Within GGA-PBEsol, D019 GaFe3 in P63/mmc, No. 194 is found to have a total magnetization of the cell of 37.9 Bohr magnetons and a maximum spin magnetic moment on a single atom of 2.166 Bohr magnetons. Experiment gives GaFe3 (Fm-3m) an ordered moment of 1.7 μB (for Fe).

Within TM, a substitutional hydrogen impurity at the oxygen site (H(O)) (site 3 of 4) in BaTeO4 in P21/c, No. 14 (1 in every 32 substituted) is found to have a total magnetization of the cell of 1 Bohr magnetons and a maximum spin magnetic moment on a single atom of 0.198 Bohr magnetons.

Within GGA-PBEsol, a neutral vacant aluminum site (Va(Al)) (site 1 of 2) in Ga3Al4P7 (gallium aluminum phosphide) in R3, No. 146 (28-atom host supercell) (remark: doubtful: the moment doesn't fit the electron count, so bands are partly filled on this k-mesh) is found to have a total magnetization of the cell of 1.222 Bohr magnetons and a maximum spin magnetic moment on a single atom of 0.248 Bohr magnetons.

A substitutional indium impurity at the niobium site (In(Nb)) in fergusonite NbLaO4 in C2/c, No. 15 (1 in every 4 substituted) was studied in r²SCAN, where its total magnetization of the cell equals 2 Bohr magnetons and its maximum spin magnetic moment on a single atom equals 0.734 Bohr magnetons.

A substitutional nitrogen impurity at the oxygen site (N(O)) (6-fold site) in tetragonal TiSrO3 (doped with 4.17% nitrogen) was studied in r²SCAN, where its total magnetization of the cell equals 1 Bohr magnetons and its maximum spin magnetic moment on a single atom equals 0.463 Bohr magnetons.

Within BEEF-vdW, a substitutional vanadium impurity at the silicon site in thortveitite-type Sc2Si2O7 (1 in every 8 substituted) is found to have a total magnetization of the cell of 0.999 Bohr magnetons and a maximum spin magnetic moment on a single atom of 0.905 Bohr magnetons.

Neutral fluorine in an interstitial position (F(i)) in ordered Hf0.5Ti0.5Se2 in Imma, No. 74 (24-atom host supercell) was studied in mBEEF (remark: doubtful), where its total magnetization of the cell equals 0.442 Bohr magnetons and its maximum spin magnetic moment on a single atom equals 0.150 Bohr magnetons.

Within r²SCAN, a substitutional scandium impurity at the titanium site (Sc(Ti)) (site 2 of 2) in Sr2Ti3O8 (strontium titanium oxide) in C2/m, No. 12 (1 in every 6 substituted) is found to have a total magnetization of the cell of 1 Bohr magnetons and a maximum spin magnetic moment on a single atom of 0.203 Bohr magnetons.

Sn substituting for In (next to 3 P and 1 Sb) in In3GaP2Sb2 in P3m1 (8.33% Sn) was studied in SOGGA (remark: doubtful: the moment doesn't fit the electron count, so bands are partly filled on this k-mesh), where its total magnetization of the cell equals 0.558 Bohr magnetons and its maximum spin magnetic moment on a single atom equals 0.087 Bohr magnetons.

A substitutional magnesium impurity at the sodium site (Mg(Na)) in juangodoyite CuNa2C2O6 in P21/c, No. 14 (1 in every 8 substituted) was studied in r²SCAN, where its total magnetization of the cell equals 3 Bohr magnetons and its maximum spin magnetic moment on a single atom equals 0.573 Bohr magnetons.

Within r²SCAN, a substitutional aluminum impurity at the cobalt site (Al(Co)) (next to 8 Co and 4 Ti) in Ti-Rh-Co compound Ti2RhCo5 in I4/mmm, No. 139 (1 in every 20 substituted) (remark: doubtful) is found to have a total magnetization of the cell of 18 Bohr magnetons.

A neutral Y vacancy in LiYPo2 in R-3m (28-atom cell) was studied in SCAN (remark: doubtful: the moment doesn't fit the electron count, so bands are partly filled on this k-mesh), where its total magnetization of the cell equals 1.685 Bohr magnetons and its maximum spin magnetic moment on a single atom equals 0.126 Bohr magnetons.

A substitutional nitrogen impurity at the oxygen site (N(O)) (site 5 of 5) in Cs2Bi2O5 (cesium bismuth oxide) in P1, No. 1 (doped with 10% nitrogen) was studied in r²SCAN (remark: doubtful: the cell isn't fully relaxed), where its total magnetization of the cell equals 1 Bohr magnetons and its maximum spin magnetic moment on a single atom equals 0.465 Bohr magnetons.

the Mn-Cu-Ga compound MnCuGa in P63/mmc, No. 194 was studied in HSEsol, where its total magnetization of the cell equals 45.34 Bohr magnetons and its maximum spin magnetic moment on a single atom equals 3.972 Bohr magnetons.

A neutral Hf vacancy in Hf2WTiO8 in C2 (36-atom cell) was studied in r2SCAN+D3(BJ), where its total magnetization of the cell equals 0.019 Bohr magnetons and its maximum spin magnetic moment on a single atom equals 0.469 Bohr magnetons.

Within GGA-PBEsol, a substitutional ruthenium impurity at the iron site (Ru(Fe)) in CuFeI4 (copper iron iodide) in C2, No. 5 (1 in every 6 substituted) (remark: doubtful: a missing or small moment may come from starting with too little spin, or none) is found to have a total magnetization of the cell of 4 Bohr magnetons.